We ran MACE-MPA-0 (machine-learned potential) on GaAl₃P₂Bi₂ in R3m, #160 (-0.75% (0001) biaxial strain) and found that its volume is 26.1 Å³ per atom.

When Cr2Co in Fd-3m (-0.5% biaxial strain in the (111) plane) is calculated with r2SCAN+rVV10, the volume is 11.1 Å³ per atom.

When Zn2Ge2P2SbAs in P1 is calculated with LDA, the volume is 22.0 Å³ per atom.

We ran GGA-PBEsol on BaTiMnSb₂O in Pmmm, #47 and found that its volume is 21.7 Å³ per atom.

When SrHgSn in P6₃mc, #186 (uniaxial [0001] strain of +2%) is calculated with PET-MAD-S 1.6 (machine-learned potential), the volume is 29.6 Å³ per atom.

When MoAu3 in R-3m is calculated with EAM (force field), the volume is 17.1 Å³ per atom.

We ran r²SCAN on W4V2CN5 in P3m1 and found that its volume is 9.7 Å³ per atom.

We ran GGA-PBEsol on Ga3P2Sb in I-4m2 (+0.8% biaxial strain in the (001) plane) and found that its volume is 22.9 Å³ per atom.

When ordered Cd₀.₅Hg₀.₅Se in Cm, #8 is calculated with GGA-PBEsol, the volume is 28.5 Å³ per atom.

When MgHf₃O₄ in Pm-3m, #221 is calculated with MACE-MPA-0 (machine-learned potential), the volume is 11.2 Å³ per atom.

When LaIrZn in P-6m2, #187 is calculated with SOGGA, the volume is 21.0 Å³ per atom.

When Zr₃In₂Zn in P4/mmm, #123 is calculated with HSE06, the volume is 20.7 Å³ per atom.

We ran r²SCAN on Zr₂N in P-3m1, #164 and found that its volume is 16.4 Å³ per atom.

We ran GGA-PBEsol on Sn5GeSi2C2 in Cm and found that its volume is 22.1 Å³ per atom.

When cadmium carbodiimide in I-4m2, #119 is calculated with GGA-PBEsol, the volume is 16.6 Å³ per atom. In the lab, CdCN2 (R-3m) shows a volume of 13.10 Å³/atom (diffraction).

We ran HSE06 on Cd4BeSe2Te3 in Imm2 and found that its volume is 30.0 Å³ per atom.

We ran r2SCAN+rVV10 on Ti₃MoCuNi in I4/mmm, #139 (+1% (110) biaxial strain) and found that its volume is 14.5 Å³ per atom.

We ran HSE06 on YTa₃Al₈ in R3m, #160 and found that its volume is 16.6 Å³ per atom.

We ran GGA-PBEsol on PtIrNi₂Al₄ in Pmm2, #25 and found that its volume is 12.8 Å³ per atom.

When ordered AlP₀.₇₅As₀.₂₅ in R3m, #160 (-0.5% (0001) biaxial strain) is calculated with PET-OMat-S (machine-learned potential), the volume is 21.4 Å³ per atom.

We ran r²SCAN on Ba2SSe in R3m and found that its volume is 34.8 Å³ per atom.

When HfAu₂Zn in Fm-3m, #225 is calculated with GGA-PBEsol, the volume is 17.1 Å³ per atom.

When Pd2InAl in P4/mmm is calculated with HSE06, the volume is 15.8 Å³ per atom.

When sulphur in Cmme, #67 (at a pressure of 0.5 GPa) is calculated with rVV10, the volume is 23.7 Å³ per atom. When S (Fddd) at ambient pressure is measured, the volume is 26.15 Å³/atom (293 K, diffraction).